WC run on cubic MgScCuZn (No. 216) finished: formation energy from the elements = -0.26 eV/atom
SevenNet-0 (machine-learned potential) run on Ga4AlP2Bi3 (R3m) finished: formation energy from the elements = -0.10 eV/atom
LDA run on tetragonal TaVNi2Al2 (No. 115) finished: formation energy from the elements = -0.28 eV/atom
PBEsol run on monoclinic SrCuYSe3 (No. 11) finished: formation energy from the elements = -1.56 eV/atom
HSE06+D3(BJ) run on monoclinic TaNbPt2S6Se2 (No. 8) finished: formation energy from the elements = -0.74 eV/atom
PBEsol run on tetragonal Hf2Rh (No. 140) finished: formation energy from the elements = -0.56 eV/atom; vs observed: Hf2Rh (Fd-3m): formation enthalpy = -201 kJ/mol (give or take 0.016)
BLYP run on trigonal Cd8S3SeTe4 (No. 156) (remark: doubtful: it includes the strain energy of another functional's geometry) finished: formation energy from the elements = -0.54 eV/atom
PET-OMAD-S (machine-learned potential) run on ScSn2 (Cmcm) finished: formation energy from the elements = -0.57 eV/atom
MS2 run on cubic MoCu2 (No. 227) finished: formation energy from the elements = 0.19 eV/atom
rVV10 run on tetragonal Mg2LaPt2 (No. 139) finished: formation energy from the elements = -0.94 eV/atom
optB86b-vdW run on orthorhombic ScV2N2 (No. 71) (remark: doubtful: it includes the strain energy of another functional's geometry) finished: formation energy from the elements = -1.41 eV/atom
PET-OMat-S (machine-learned potential) run on hexagonal Mg4IrPtAl2 (No. 187) finished: formation energy from the elements = -0.62 eV/atom